DFT results

[PBE+D3(BJ)] InPN2, sheet (remark: doubtful): work function Φ = 4.17 eV
[PBE+D3(BJ)] ordered GaSe₀.₅S₀.₅, 2D sheet, double layer, interlayer rotation 180°, S at the Se top site: lattice constant a = 3.676 Å, mean nearest-neighbor separation = 2.409 Å, distance between the outermost atomic planes = 13.17 Å, interlayer separation d (center to center) = 8.443 Å
[rev-vdW-DF2] tetragonal SnCaF₂I₂ (P4mm, tetragonal): mass density = 5.028 g/cm^3, mean nearest-neighbor separation = 2.704 Å, lattice constant a = 4.066 Å, length of lattice vector c = 9.002 Å, mean separation ⟨d⟩ between calcium and its 4 closest neighbors = 2.363 Å
[r²SCAN+D3(BJ)] InGaTe2, sheet, two layers, parallel, Te over a hollow (remark: doubtful): ionization potential (IP) = 5.30 eV
[DFT-LDA] cubic ordered Sn₀.₅Si₀.₅O₂ (F4̄3m, cubic) (remark: doubtful): reciprocal of the direction-averaged inverse hole effective mass = 2.176 mₑ
[PBEsol0] Cs2V2I3Br3 (P-6m2), 1 + 1 superlattice: magnetic moment = 0.60 μB per atom
[RPBE] trigonal WTiZrN₃ (P3m1, trigonal): D(E) averaged from about 0.4 eV below to about 0.4 eV above EF = 0.448 states/eV per atom
[GLLB-SC] tetragonal ordered GaAs₀.₅P₀.₅ (P4̄m2, tetragonal), superlattice with 3/3 periodicity: calculated band gap = 1.83 eV; vs measured: GaAs0.5P0.5 (alloy, F-43m): band gap 2.0 eV (300 K)
[SevenNet-l3i5 (machine-learned potential)] BiSnSbS₄, 2D sheet (remark: doubtful: it includes the strain energy of another functional's geometry): formation energy from the elements = -0.32 eV atom⁻¹
[PET-MAD-S 1.6 (machine-learned potential)] orthorhombic GaAlInN₃ (Pmm2, orthorhombic), superlattice with 2/2 periodicity: average volume per atom = 12.3 Å³/atom
[HSE06@PBE] InS, 2D sheet, bilayer, 180° twist, S on top of S: electron affinity (EA) = 4.37 eV
[GGA-PBEsol] rhombohedral perovskite AlBiO₃: lattice constant a = 5.362 Å, length of lattice vector c = 13.25 Å, mass density = 8.575 g/cm^3, mean nearest-neighbor separation = 1.974 Å, mean separation ⟨d⟩ between aluminum and its 6 closest neighbors = 1.923 Å; vs measured: a = 5.375, c = 13.391 Å (powder), density 8.201 g/cm³ (perovskite, from unit-cell volume)
[GGA-PBE] hexagonal Ni₃Co₃MoW (P6̄m2, hexagonal), superlattice with 1/1 periodicity: formation energy from the elements = -0.06 eV atom⁻¹
[MACE-MPA-0 (machine-learned potential)] orthorhombic NiPdPtFe (Pmmm, orthorhombic): average volume per atom = 13.7 Å³/atom
[AM05] Zr2S3Te (C2): calculated band gap = 1.26 eV
[r²SCAN] orthorhombic ordered Sr₀.₅Ca₀.₅ (Pmmn, orthorhombic), superlattice with 2/2 periodicity: D(E) averaged from about 0.4 eV below to about 0.4 eV above EF = 1.049 states/eV per atom
[PET-OMat-S (machine-learned potential)] orthorhombic Cu₂Ni₂RhCo (Pmm2, orthorhombic), superlattice with 2/2 periodicity: formation energy from the elements = 0.09 eV atom⁻¹
[r²SCAN] rock-salt CdS (Fm3̄m, cubic): average volume per atom = 20.3 Å³/atom; vs measured: CdS (F-43m): volume 24.81 Å³/atom (diffraction)
[GGA-PBE] orthorhombic WTiO₄ (Cmmm, orthorhombic), superlattice with 1/1 periodicity: average volume per atom = 11.1 Å³/atom
[DFT-LDA] Bi2Te3, sheet, two layers, turned 180°, Te over a deeper Te: interlayer binding energy Eb of the two sheets = 0.272 J/m^2
[DFT-LDA] Ge4S4Se3Te (P3m1): average volume per atom = 20.5 Å³/atom
[GGA-PBEsol] trigonal InPd₂Ni₂Au₂Ge (P3m1, trigonal), superlattice with 1/1 periodicity: calculated band gap = 0.00 eV
[rev-vdW-DF2] TiSe2, sheet, two layers, parallel, Se over a deeper Se: work function Φ = 5.53 eV
[GGA-PBEsol] orthorhombic ordered In₀.₂₅Ga₀.₇₅As (Pmm2, orthorhombic): average volume per atom = 24.0 Å³/atom